Simulation summary

ordered Sn0.5Ge0.5O2 [No. 18], (010) surface plane, d_slab = 7.7 Å; DFT-PBE; electron affinity (EA): 6.11 eV
Ag10P2S8I3Cl [No. 8]; DFT-PBEsol; electron effective mass: 0.18 m₀
CoTa2O6 [C2/m]; DFT-PBEsol; volume: 12.0 Å³ per atom; vs experiment: CoTa2O6 (P42/mnm): volume = 11.43 Å³/atom (diffraction)
CuO [P63mc], (10-10) surface, 8.0 Å film; DFT-PBEsol; mean nearest-neighbour distance: 1.870 Å; geometric slab thickness excluding atomic radii: 6.307 Å; minimum interatomic distance: 1.817 Å
Hf2ZrIn3C6 [P2/m]; rev-vdW-DF2 (remark: doubtful: it includes the strain energy of another functional's geometry); mixing energy relative to ZrInC2 and HfInC2 in the P2/m structure: -1.958 meV/atom
CuI [P4/nmm], sheet, 3 layers; DFT (LDA); electron affinity (EA): 2.75 eV; vs experiment: CuI (F-43m): electron affinity = 3 eV
ordered MgS0.5Se0.5 [No. 160]; DFT (LDA); calculated min. direct gap: 2.634 eV
InAl2P2As [No. 156], (11-20) surface plane, d_slab = 6.0 Å; DFT-PBE; electron affinity (EA): 5.02 eV